orthorhombic YInSn<sub>2</sub> in No. 65 by DFT (r2SCAN) => volume 26.7 Å³ per atom
bcc V by r2SCAN+rVV10 => volume 13.2 Å³ per atom [experiment: volume 13.83 Å³/atom (diffraction)]
Sr4CdO5 in I4/m by DFT (r2SCAN) => volume 16.3 Å³ per atom
rhombohedral Th<sub>2</sub>PbC in No. 166 by DFT (r2SCAN) => volume 25.6 Å³ per atom
hexagonal LiFe<sub>6</sub>Ge<sub>6</sub> in No. 191 by DFT (r2SCAN) => volume 13.6 Å³ per atom
monoclinic Li<sub>3</sub>BaSn<sub>2</sub> in No. 12 by DFT (r2SCAN) => volume 25.0 Å³ per atom
TiTeS in P3m1 by r2SCAN+D4 => volume 23.7 Å³ per atom
tetragonal Ga<sub>2</sub>SnBi<sub>2</sub> in No. 139 by r2SCAN+rVV10 => volume 25.8 Å³ per atom
LiNbO3-type ZnSnO<sub>3</sub> in No. 161 by DFT (r2SCAN) => volume 11.3 Å³ per atom
cubic Fe<sub>3</sub>Al<sub>2</sub>Si<sub>3</sub>O<sub>12</sub> in No. 230 by r2SCAN+U => volume 9.6 Å³ per atom [experiment: volume 9.51 Å³/atom (diffraction)]
Ti2Sn3 in P4/m by DFT (r2SCAN) => volume 20.8 Å³ per atom
monoclinic CaCu<sub>2</sub>Sc<sub>2</sub>O<sub>6</sub> in No. 12 by r2SCAN+U => volume 11.5 Å³ per atom
hexagonal ordered AlSe<sub>0.75</sub>S<sub>0.25</sub> in No. 186 by r2SCAN+rVV10 => volume 24.2 Å³ per atom
double perovskite Ba<sub>2</sub>InTaO<sub>6</sub> by DFT (r2SCAN) => volume 14.3 Å³ per atom
orthorhombic Nd<sub>3</sub>Cu<sub>4</sub>Sn<sub>4</sub> in No. 71 by r2SCAN+rVV10 => volume 21.6 Å³ per atom
tetragonal Fe<sub>5</sub>GaAl<sub>2</sub> in No. 123 by DFT (r2SCAN) => volume 12.6 Å³ per atom
cubic Cr<sub>4</sub>GeS<sub>8</sub> in No. 216 by DFT (r2SCAN) => volume 18.5 Å³ per atom
triclinic ordered Ba<sub>1.5</sub>Sr<sub>0.5</sub>CaWO<sub>6</sub> in No. 1 by r2SCAN+rVV10 => volume 14.4 Å³ per atom
monoclinic Ba<sub>7</sub>LaRh<sub>3</sub> in No. 8 by vdW-DF-cx => volume 42.3 Å³ per atom
AuTl8 in I4/mmm by DFT (r2SCAN) => volume 29.0 Å³ per atom
cubic Sc<sub>6</sub>Al<sub>2</sub>O in No. 225 by DFT (r2SCAN) => volume 19.1 Å³ per atom
hexagonal LaPtSn in No. 189 by DFT (r2SCAN) => volume 23.9 Å³ per atom [experiment: LaPtSn (Pnma): volume 23.63 Å³/atom (diffraction)]
cubic BiRhTe in No. 198 by hybrid DFT (HSE06) => volume 23.1 Å³ per atom
orthorhombic Mo<sub>2</sub>Si in No. 70 by DFT (r2SCAN) => volume 14.4 Å³ per atom